DFT results

Calculations on Na3LiS4 (space group P-3m1) with vdW-DF-cx (remark: doubtful) yield a harmonic average of the effective mass of holes over crystal directions of 1.215 m₀. Calculations on In2AlP2As (space group P3m1) with PET-MAD-S 1.6 (machine-learned potential) yield a C44 of 28.42 GPa, a VRH Poisson's ratio of 0.292, a hardness (Vickers, empirical estimate) of 4.831 GPa, a polycrystalline P-wave velocity of 4.975 km s⁻¹, a polycrystalline transverse sound velocity of 2.697 km s⁻¹ and an elastic Debye temperature θD of 307.4 K. With LDA, we obtain for PrN (space group Fm-3m, cubic) (+1% equibiaxial strain in (001), other strain components zero) a calculated Eg of 0.00 eV. In experiments on unstrained PrN (Fm-3m), the smallest direct gap is 1.03 eV (optical absorption edge). With PBE, we obtain for La4P2Se3 (space group P-6m2) a calculated Eg of 0.00 eV.